trigonal Pd<sub>3</sub>SeS<sub>5</sub> (P3m1, #156) by PBEsol (remark: doubtful) => density of states within about 0.2 eV of the Fermi level 0.376 states/eV per atom
hexagonal BaNiGa (P-6m2, #187) by PBEsol => density of states within about 0.2 eV of the Fermi level 0.931 states/eV per atom, mean Fermi velocity 3.587 10⁵ m/s, Drude plasma energy (mean over directions) 4.253 eV, Drude plasma energy (in the basal plane) 4.581 eV, Drude plasma energy (along c) 3.506 eV, resistivity times mean free path, ρλ (mean over directions) 13.68 10⁻¹⁶ Ω m²
trigonal In<sub>5</sub>AlP<sub>4</sub>As<sub>2</sub> (P3m1, #156) by r²SCAN+D4 => formation energy -0.40 eV per atom
YCo2SiAs (I4mm), on the lattice of YCo2SiP by HSE06 => calculated band gap 0.00 eV
tetragonal Cs<sub>2</sub>HgGeSe<sub>4</sub> (I-42m, #121) by HSE06 => calculated smallest direct gap 2.602 eV
tetragonal TaPO<sub>5</sub> (P4/nmm, #129) by r2SCAN => mean electronic relative permittivity 3.714, long-wavelength refractive index (mean over directions) 1.927, birefringence (extraordinary less ordinary index) 0.053
tetragonal Sr<sub>2</sub>Au<sub>2</sub>NiO<sub>2</sub>Se<sub>2</sub> (I4/mmm, #139) by r2SCAN (remark: doubtful; without LO-TO splitting) => highest zone-center phonon frequency 430 cm⁻¹
monoclinic Tl<sub>2</sub>ThSnS<sub>4</sub> (P2/m, #10) by r2SCAN => lattice constant a 7.294 Å, lattice constant b 4.199 Å, lattice constant c 7.742 Å, density 6.528 g/cm³, mean distance to the nearest neighbour 2.918 Å, β of the conventional cell 107.8 °
monoclinic CsRb<sub>2</sub>AuC<sub>4</sub>N<sub>4</sub> (Cc, #9) by r2SCAN => mean electronic relative permittivity 2.532, long-wavelength refractive index (mean over directions) 1.591
LuGeTe3 (P-31m) by r²SCAN+D3(BJ) => mean electron effective mass 0.43 electron masses
rhombohedral Sc<sub>2</sub>InSe (R3m, #160) by PBEsol => density of states within about 0.2 eV of the Fermi level 0.640 states/eV per atom, mean Fermi velocity 3.382 10⁵ m/s, shear modulus (Hill average) 40.00 GPa, Young's modulus (Hill average) 101.7 GPa, elastic constant C11 114.5 GPa, elastic constant C12 44.26 GPa
rhombohedral MnRu<sub>2</sub>Al (R-3m, #166) by r2SCAN => density of states within about 0.4 eV of the Fermi level 0.505 states/eV per atom, highest zone-centre vibration of the computed cell 345.5 cm⁻¹, largest spin moment on one atom 3.029 μB
tetragonal Zr<sub>2</sub>Cu<sub>3</sub> (P4/nmm, #129) by r²SCAN+SOC => volume 16.1 Å³ per atom
monoclinic SrCaMgTeO<sub>6</sub> (Cm, #8) by PBEsol => bulk modulus 130 GPa
scheelite-type calcium molybdate by r2SCAN => formation energy -2.79 eV per atom [measured: formation enthalpy = -369.5 kcal/mol (298 K)]
monoclinic LaHf<sub>2</sub>Cd<sub>3</sub>In<sub>6</sub> (C2/m, #12) by HSE06 => volume 23.1 Å³ per atom
2H-tungsten diselenide (P6<sub>3</sub>/mmc, #194) by DD-RSH-CAM => calculated band gap 1.45 eV [measured: band gap = 1.3 eV (2H, time-resolved ARPES)]
HfTiMnIr (P4mm) by r2SCAN (remark: without LO-TO splitting) => highest zone-center phonon frequency 336 cm⁻¹
rhombohedral BeZn<sub>4</sub>S<sub>4</sub>Se (R3m, #160) by PET-OMAD-S+D3(BJ) (machine-learned potential) => formation energy -0.83 eV per atom
LiNbO3-type MgTiO3 (R3c), +2% uniaxial strain along [11-20], other dimensions held by PBEsol => energy relative to the unstrained cell 3.920 meV/atom, uniaxial stress, positive in tension 6.084 GPa
orthorhombic V<sub>2</sub>TaSn (Cmcm, #63), -0.75% (001) biaxial strain by PET-OMat-S (machine-learned potential) => energy relative to the unstrained cell 1.621 meV/atom, mean in-plane stress, positive in tension -2.120 GPa
tetragonal In<sub>2</sub>Al<sub>2</sub>P<sub>3</sub>As (P-4m2, #115), in the unit cell of In<sub>2</sub>Ga<sub>2</sub>P<sub>3</sub>As by HSE06 (remark: without LO-TO splitting) => highest zone-center phonon frequency 426 cm⁻¹
monoclinic Cu<sub>2</sub>Al<sub>2</sub>SeS<sub>3</sub> (C2, #5), under uniaxial strain of +2% in the [010] direction, other dimensions fixed by LDA => energy relative to the unstrained cell 2.778 meV/atom, uniaxial stress, positive in tension 2.395 GPa
trigonal NaLiHgF<sub>6</sub> (P312, #149) by TPSS => density of states within about 0.2 eV of the Fermi level 1.108 states/eV per atom